Within PET-MAD-S 1.6 (machine-learned potential), the neutral germanium vacancy (V_Ge) (next to 2 C) in Ge2C (P21) (24-atom cell, Ge-rich) is found to have a defect formation enthalpy ΔHf of 1.38 eV.
Within rev-vdW-DF2, Mg4PtSn (R-3m) (remark: doubtful: it includes the strain energy of another functional's geometry) is found to have a formation enthalpy of -0.32 eV per atom.
VCr8 (I4/mmm) was studied in MACE-MPA-0 (machine-learned potential), where its min. optical phonon freq. at Γ (imag. as negative) equals 168.5 cm-1.
Ba3Mg2In7 (R-3m) was studied in DFT (LDA), where its calculated band gap Eg equals 0.00 eV.
FeCo (Pmma) was studied in DFT-PBEsol, where its net spin moment equals 0.50 μ_B/atom. Measurements on FeCo (ordered CsCl type, Pm-3m) find a saturation moment per atom of 2.5 μB (298 K, atomically ordered, approximate value).
the (110) NaLiZnSe2 surface (C2/m) (11.4 Å film) was studied in PET-MAD-S 1.6 (machine-learned potential), where its surface formation energy equals 0.52 J/m².
Within DSH, Sb substituting for Bi (site 1 of 2) in Bi3AsS6 (Cmc21) (8.33% Sb) (remark: doubtful: the cells may differ in a second way, such as a distortion that only some of them made, so their differences needn't come from the stated change) is found to have a calculated largest spacing between adjacent energy levels near the Fermi level of 1.973 eV and a calculated energy gap between occupied and unoccupied states of 1.973 eV.
Within HISS, the (110) surface of HfTi3C2N2 (P4mm) (4.4 Å film) (remark: doubtful: it includes the strain energy of another functional's geometry) is found to have a surface formation energy of 1.72 J/m².
As substituting for Ge in Hf2Ge (I4/mcm) (1 in 8) was studied in PBEsol+SOC, where its average DOS within approximately ±0.4 eV of the Fermi level equals 0.434 states/eV per atom.
Within rVV10, sulfur-site selenium (Se_S) (site 4 of 4) in PbZnS2 (P3m1) (1 in 16) is found to have a ΔE_sub of 0.14 eV.
Within DFT (r2SCAN), the neutral copper vacancy (V_Cu) (6-fold site) in YCu4Ga (Cmmm) (36-atom cell, from the pure elements) is found to have a defect formation enthalpy ΔHf of 0.93 eV.
the (100) V5GaAl2 surface (I4/mmm) (3.7 Å film) was studied in DFT (r2SCAN), where its E_vac − EF equals 4.43 eV.
the (100) SrNi2P2 surface (I4/mmm) (7.8 Å film) was studied in HISS, where its calculated band gap Eg equals 0.00 eV. As measured, bulk SrNi2P2 (Immm) has a band gap of 0 eV (a metal, no gap).
Within hybrid DFT (HSE06), AlB2N3 (P63mc) is found to have a calculated largest spacing between adjacent energy levels near the Fermi level of 5.172 eV and a calculated energy gap between occupied and unoccupied states of 5.172 eV.
Within hybrid DFT (HSE06), Ga5SbAs2Se3 (Pmm2) is found to have a bulk modulus B0 of 46 GPa.
Cr2TaNbF12 (I4/mmm) was studied in DFT-PBEsol, where its net spin moment equals 0.27 μ_B/atom.